Calculated properties

We ran DFT (PBE) on B1 InSe and found that its formation enthalpy is -0.44 eV atom⁻¹. Experimentally, InSe (R3m) has a formation enthalpy of -118 kJ/mol, or -0.611 eV per atom (at 298 K). When BiGaO3 (C2/m) is calculated with SevenNet-l3i5 (machine-learned potential), the formation enthalpy is -1.39 eV atom⁻¹. We ran rSCAN on SiIn (I-4m2) and found that its formation enthalpy is 0.46 eV atom⁻¹. We ran WC on Ni2InSb (Immm) (remark: doubtful: it includes the strain energy of another functional's geometry) and found that its formation enthalpy is 0.04 eV atom⁻¹. When WHfS3Se (P3m1) is calculated with DFT (PBE) (remark: doubtful: it includes the strain energy of another functional's geometry), the formation enthalpy is -0.93 eV atom⁻¹. We ran PBE+U on NiAl2F9 (Cmcm) and found that its formation enthalpy is -3.21 eV atom⁻¹. When Co4Fe2AlGe (P4/nmm) is calculated with DFT (PBE), the formation enthalpy is -0.27 eV atom⁻¹. We ran DFT (PBEsol) on ordered SrHf0.5Zr0.5O3 (P4/mmm) and found that its formation enthalpy is -3.35 eV atom⁻¹. When EuRhAs2 (Pnma) is calculated with PBE+U, the formation enthalpy is -0.81 eV atom⁻¹. We ran DFT (PBE) on Cd3Zn3S5Se (P3m1) (remark: doubtful: it includes the strain energy of another functional's geometry) and found that its formation enthalpy is -0.70 eV atom⁻¹. When TaSiCSn (Pmm2) is calculated with DFT (PBE), the formation enthalpy is 0.54 eV atom⁻¹. When ordered W0.25Mo0.75S2 (P-6m2) is calculated with WC (remark: doubtful: it includes the strain energy of another functional's geometry), the formation enthalpy is -0.96 eV atom⁻¹.